When a (010)-oriented Y₂HfSiO₇ surface in #8 (film thickness 13.8 Å) is calculated with HSE06@PBE, the CBM depth below vacuum is 1.39 eV.

When a (100)-oriented ordered Ge₀.₅Si₀.₅O₂ surface in #31 (film thickness 4.2 Å) is calculated with DFT (PBE), the CBM depth below vacuum is 6.85 eV.

When a (112̄0)-oriented ordered Mg₀.₅Zn₀.₅Se surface in #156 (film thickness 6.1 Å) is calculated with HSE06@PBE, the CBM depth below vacuum is 3.15 eV.

We ran DFT (PBE) on the (001) surface of HfTiO4 in P2/c (10.1 Å film) and found that its CBM depth below vacuum is 3.77 eV.

We ran HSE06 hybrid DFT on a neutral oxygen vacancy (next to 1 Sn and 3 Zn) in a sheet of Sn₂ZnO₃ (calculated in a cell of 36 atoms) (remark: doubtful) and found that its CBM depth below vacuum is 2.57 eV.

When a two-dimensional (2D) nanosheet of 4H-GaSe (layer number N = 1) is calculated with DFT-LDA, the CBM depth below vacuum is 3.95 eV. In experiments on GaSe (phase not stated), the electron affinity is 3.35 eV.

When a (001)-oriented monoclinic HfO₂ surface (film thickness 13.2 Å) is calculated with HSE06@PBE, the CBM depth below vacuum is 2.77 eV. In the lab, HfO2 (phase not stated) shows an electron affinity of 2.5 eV.

When the (100) surface of Cs5ClBr4 in I4/m (5.6 Å film) is calculated with DFT (PBE), the CBM depth below vacuum is 0.33 eV.

When a (112̄0)-oriented ordered ZnSe₀.₅Te₀.₅ surface in #156 (film thickness 4.2 Å) is calculated with DFT (PBE), the CBM depth below vacuum is 3.14 eV.

When a (112̄0)-oriented Al₂NP surface in #156 (film thickness 5.2 Å) is calculated with DFT-LDA, the CBM depth below vacuum is 4.09 eV.

When a (10-10) film of MgTe (about 7 Å thick, with Se for the outermost Te) is calculated with r2SCAN meta-GGA, the CBM depth below vacuum is 3.68 eV.

When the (110) surface of zinc-blende GaN in F-43m (6.4 Å film) is calculated with PBE0@PBE, the CBM depth below vacuum is 3.68 eV. Experimentally, GaN (P63mc) has an electron affinity of 4.11 eV.

We ran r2SCAN meta-GGA on a (112̄0)-oriented NaBiTe₂ surface in #166 (film thickness 9.0 Å) and found that its CBM depth below vacuum is 3.64 eV.

We ran HSE06@PBE on a (110)-oriented Li₄C₂PN₃ surface in #38 (film thickness 8.0 Å) and found that its CBM depth below vacuum is 1.52 eV.

When a (112̄0)-oriented Al₄P₂AsSb surface in #160 (film thickness 6.1 Å) is calculated with DFT-LDA, the CBM depth below vacuum is 5.22 eV.

When a (010)-oriented ordered Hf₀.₅Zr₀.₅Se₂ surface in #11 (film thickness 4.0 Å) is calculated with HSE06@PBE, the CBM depth below vacuum is 3.78 eV.

When a (110)-oriented zincblende AlP surface in #216 (film thickness 7.7 Å) is calculated with DFT (PBE), the CBM depth below vacuum is 4.38 eV.

When a (001)-oriented Ge surface in #96 (H-terminated 3.6 Å slab) is calculated with DFT (PBEsol), the CBM depth below vacuum is 3.05 eV.

When a two-dimensional (2D) nanosheet of ScBiSb₂Te₆ is calculated with WC (remark: doubtful), the CBM depth below vacuum is 4.03 eV.

When a (010)-oriented monoclinic LiYO₂ surface (film thickness 9.1 Å) is calculated with HSE06@PBE, the CBM depth below vacuum is 1.37 eV.

When the (010) surface of Mg2STe in Cm (6.5 Å film) is calculated with DFT (PBE), the CBM depth below vacuum is 3.15 eV.

When a two-dimensional (2D) nanosheet of WS₂ in #194 (layer number N = 1) is calculated with HSE03, the CBM depth below vacuum is 3.71 eV. In the lab, WS2 (R3m) shows an electron affinity of 3.62 eV (film, 1 layer, inverse photoemission with UPS).

When a (101̄0)-oriented wurtzite CdTe surface in #186 (film thickness 8.1 Å) is calculated with r2SCAN meta-GGA, the CBM depth below vacuum is 3.75 eV. Experimentally, CdTe (zinc blende, F-43m) has an electron affinity of 4.3 eV.

We ran DFT-LDA on a two-dimensional (2D) nanosheet of ordered WS₁.₅Se₀.₅ in #6 (3-layer) (remark: doubtful) and found that its CBM depth below vacuum is 4.48 eV.